DFT results

compound; space group; theory; result; measured
ordered CuGa0.5Al0.5S2; I-4; HSE06 hybrid DFT; calculated minimum direct band gap 2.61 eV; -
LiBiTe2O8; C2/c; HSE06 hybrid DFT; calculated minimum direct band gap 2.83 eV; -
CaAl2SiS6; Cmce; r2SCAN meta-GGA; calculated minimum direct band gap 3.64 eV; -
MgZn3Si3As6Se; R3; r2SCANh; "calculated minimum direct band gap 2.36 eV; calculated density 4.48 g/cm^3"; -
Lu2Ti2O7; C2/m; HSE06 hybrid DFT; "calculated minimum direct band gap 5.65 eV; calculated band-gap energy (incl. SOC) 5.60 eV; calculated density 5.92 g/cm^3; energy relative to the most stable decomposition products -15 meV per atom"; Lu2Ti2O7 (Fd-3m): density = 7290 kg/m³
KIn3Se4; I422; HSE06 hybrid DFT; calculated minimum direct band gap 2.50 eV; -
Sn(NH3)ICl; P-1; HSE06 hybrid DFT; calculated minimum direct band gap 3.61 eV; -
GaTaO4; Pnc2; r2SCAN meta-GGA; calculated minimum direct band gap 4.19 eV; -
CaC2; P63/mmc; HSE06+D3; "calculated minimum direct band gap 3.70 eV; calculated density 1.89 g/cm^3; energy relative to the most stable decomposition products 256 meV per atom"; CaC2 (C11 tetragonal, I4/mmm): density = 2.22 g/cm³
Lu2O2(O2); P21/c; HSE06 hybrid DFT; calculated minimum direct band gap 6.11 eV; -
NbTe3Br; C2/c; HSE06 hybrid DFT; calculated minimum direct band gap 1.12 eV; -
ordered Mg0.25Cd0.25Zn0.5Sb; P2_1; HSE06 hybrid DFT; calculated minimum direct band gap 1.07 eV; -
Ca2MgS3; P-3m1; HSE06 hybrid DFT; "calculated minimum direct band gap 4.43 eV; calculated density 2.62 g/cm^3; energy relative to the most stable decomposition products 27 meV per atom"; -
Cu2CdTiSe4; Pmn2_1; HSEsol; "calculated minimum direct band gap 1.69 eV; calculated band-gap energy (incl. SOC) 1.66 eV; calculated density 5.49 g/cm^3; energy relative to the most stable decomposition products 89 meV per atom"; -
Al4Rh2O9; P-3c1; r2SCAN meta-GGA; "calculated minimum direct band gap 2.09 eV; calculated band-gap energy (incl. SOC) 2.06 eV"; -
ZnB2S4; I-4; HSE06 hybrid DFT; calculated minimum direct band gap 3.70 eV; -
BiAsO4; P2_1/m; HSE06 hybrid DFT; "calculated minimum direct band gap 5.00 eV; calculated band-gap energy (incl. SOC) 4.36 eV"; -
MgCdP4; F222; HSE06 hybrid DFT; calculated minimum direct band gap 2.14 eV; -
ordered In1.5Ga0.5O3; R3; HSE06 hybrid DFT; "calculated minimum direct band gap 3.13 eV; calculated band-gap energy (incl. SOC) 3.06 eV; calculated density 7.16 g/cm^3; energy relative to the most stable decomposition products 53 meV per atom"; -
Na2MgSnS4; P2/m; HSE06 hybrid DFT; "calculated minimum direct band gap 1.87 eV; calculated band-gap energy (incl. SOC) 1.63 eV"; -
ordered AgGa0.5Al0.5Te2; I-42m; HSE06 hybrid DFT; calculated minimum direct band gap 0.96 eV; -
fluorite CeO2; -; HSE06 hybrid DFT; calculated minimum direct band gap 3.67 eV; smallest direct gap = 3.37 eV (fluorite, powder, diffuse reflectance)
PtSiS; R3; HSE06 hybrid DFT; calculated minimum direct band gap 2.39 eV; -
Cd2Nb2O7; Fd-3m; HSE06 hybrid DFT; calculated minimum direct band gap 4.01 eV; -
KPb2MgZnV3O12; Cc; r2SCAN+U; calculated minimum direct band gap 2.78 eV; -
CaBiMgSbO6; P21; HSE06 hybrid DFT; "calculated minimum direct band gap 4.84 eV; calculated density 6.64 g/cm^3; energy relative to the most stable decomposition products 27 meV per atom"; -
CsVSe2; P-1; HSE06 hybrid DFT; calculated minimum direct band gap 1.82 eV; -
CeTa3S6; R32; HSE06 hybrid DFT; calculated minimum direct band gap 1.59 eV; -
TlPbLaSi3O9; P-1; HSE06 hybrid DFT; "calculated minimum direct band gap 4.64 eV; calculated band-gap energy (incl. SOC) 4.18 eV"; -
orthorhombic SiS2; Ibam; HSE06 hybrid DFT; calculated minimum direct band gap 4.21 eV; -
beta-MnS; F-43m; HSE06 hybrid DFT; calculated minimum direct band gap 3.34 eV; -
GePO3N; P1; r2SCAN meta-GGA; calculated minimum direct band gap 4.69 eV; -